First-principles data

Within GGA-PBEsol, a neutral oxygen interstitial (O_i) in Bi2GaHf6 in #189 (27-atom cell, from the pure elements) is found to have a formation energy E_f of -4.02 eV.

Within HSE12, aluminum at the gallium position (Al_Ga) in wurtzite-derived β-GaCuO2 (1 in 8) is found to have a theoretical widest band gap in the vicinity of the Fermi level of 1.693 eV and a theoretical HOMO-LUMO gap of 1.693 eV. In the lab, undoped GaCuO2 (Pna21) shows a band gap of 1.47 eV (powder, diffuse reflectance absorption edge).